Computed values

We ran an optimally tuned hybrid (PBE-based, with a spin-orbit correction) on tetragonal Cu2WSe4 (copper tungsten selenide) (space group I-42m) and found that its calculated smallest vertical gap minus fundamental gap at the optimally tuned hybrid level is 0.25 eV.

When the tetragonal ScNiIrSi3(114) surface (space group I4/mmm) (no spin) is calculated with DFT-r2SCAN, the surface formation energy is 1.7 J m⁻².

We ran DFT-r2SCAN on hexagonal LuMn6Ge6 (space group P6/mmm) and found that its maximum atomic magnetic moment μ_max is 2.43 Bohr magnetons, its μ_0M_s is 0.00 T, its modulus of the electron spin polarization P(EF) is 0.00 % and its energetic preference for ferromagnetism over the lowest-lying alternative ordering is -21 meV per magnetic atom. Experiment gives it an ordered moment of 2.12 μB (for Mn, 2 K, neutron powder diffraction).

When Ba2Ti2O5 (space group P4/mmm) is calculated with DFT-r2SCAN, the V/N is 14 Å3/atom.

When tetragonal Cu2ZnSiTe4 (space group I-4) is calculated with r²SCAN+rVV10, the shear modulus is 28 GPa and the Young's modulus is 73 GPa.

When monoclinic CaY2Te4 (space group P2/m) is calculated with DFT-r2SCAN, the ΔEf is -1.8 eV atom⁻¹.

When TaRuSi (space group Ima2) is calculated with r²SCAN, with independent particles, the k_film(365 nm) is 3.06 and the optical constant n of the film at a wavelength of 365 nm is 3.16.

When rhombohedral Pt3S2 (space group R32) is calculated with DFT-r2SCAN, the net magnetic moment μ is 0.0 μ_B/atom.

We ran r²SCAN+U on triclinic Li3Ti2V3O10 (space group P-1) and found that its shear modulus is 56 GPa and its Young's modulus is 142 GPa.

When the tetragonal PbPd2O4(110) surface (space group I41/a) is calculated with DFT-PBEsol, the surface formation energy is 1.2 J m⁻².

We ran the Bethe-Salpeter equation (on r²SCAN's bands) on zircon-type hafnium silicate and found that its lowest singlet exciton binding energy from the Bethe–Salpeter equation is 1.203 eV, its exciton singlet–triplet splitting is 130.6 meV and its E(first non-dark singlet) − E(S1) is 1 meV.

When hexagonal Fe3Ni13 (space group P-6m2) is calculated with DFT-r2SCAN, the maximum atomic magnetic moment μ_max is 3.15 Bohr magnetons, the μ_0M_s is 1.24 T, the modulus of the electron spin polarization P(EF) is 64 % and the energetic preference for ferromagnetism over the lowest-lying alternative ordering is 35 meV per magnetic atom.

We ran DFT-r2SCAN on Sc2Mg2Rh (space group I4/mmm) and found that its volumetric mass density is 3.91 g/cc, its energy relative to competing phases is 3 meV atom⁻¹, its atomization energy per atom is 3.83 eV atom⁻¹ and its electronic density of states at the Fermi level N(EF) is 0.55 per eV per atom.

We ran Meep, on r²SCAN on rhombohedral Sc3TaZn3 (space group R3m) and found that its extinction ratio of the wire grid at 365 nm is 23.6 dB and its wire-grid transmittance T at λ = 365 nm is 65 %.

When chalcopyrite cadmium silicon phosphide is calculated with r²SCAN with independent particles and HSE06's gap, at long wavelengths, the independent-particle birefringence Δn in the long-wavelength limit is 0.042 and the long-wavelength refractive index (IPA) is 3.02. Measurements on it find a size of the birefringence of 0.05 (chalcopyrite, at 1000 nm) and a refractive index of 3.379 (at 632.8 nm, along c, 300 K).

When monoclinic MgCoGe2O6 (space group C2/c) is calculated with Boltzmann equation in the hybrid HSE06 (remark: without scattering by spins), the highest-to-lowest directional ratio of lattice thermal conductivity κl at 300 K obtained by solving the BTE with HSE06 is 1.82, the phonon thermal conductivity κph in the direction where it is lowest, from the Boltzmann equation with HSE06 at 300 K is 7.28 W/(m K) and the average lattice thermal conductivity at 300 K (HSE06) is 9.46 W/(m K).

We ran DFT-r2SCAN on L12 TiRh3 and found that its current spin polarization P (majority minus minority) is 0.00 %, its smallest unscreened plasma frequency for any polarisation direction is 6.09 eV, its maximum plasma frequency over all directions is 6.09 eV, its ρλ is 7.1 10⁻¹⁶ Ω m², its best-axis ρλ product is 7.1 10⁻¹⁶ Ω m² and its resistivity × electron MFP, worst axis is 7.1 10⁻¹⁶ Ω m².

When orthorhombic NaBa3Ti5Ta3O21 (space group Cmc21) is calculated with DFT-r2SCAN, the V/N is 13 Å3/atom.

We ran vdW-DF3-opt2 on rhombohedral Bi2MgTe4 (space group R-3m) and found that its ΔEf is -0.4 eV atom⁻¹.

We ran DFT-r2SCAN on La3Rh7Pd2 (space group R-3m) and found that its net magnetic moment μ is 0.0 μ_B/atom.

When rhombohedral FeRh4Si2 (space group R-3m) is calculated with DFT-r2SCAN, the second-highest principal plasma energy divided by the highest is 1, the α_sol (flat surface) is 45 %, the visible light transmission (VLT) at 10 nm film thickness is 19 %, the localized surface plasmon resonance quality factor −ε1/ε2 at 633 nm is 0.00, the power reflection coefficient at 633 nm is 54 % and the reflectivity difference ΔR between polarisations at λ = 633 nm is 4 points.

We ran DFT-r2SCAN on monoclinic Li5MoO5 (space group C2/m) and found that its ΔEf is -2.2 eV atom⁻¹.

We ran DFT-HSE06 on tetragonal BeAu2GeSe4 (space group I-4) and found that its calculated minimum direct energy gap is 0.59 eV.

We ran DFT-r2SCAN on the (10-12) surface of CdZrN2 (space group P3m1) and found that its surface formation energy is 1.3 J m⁻².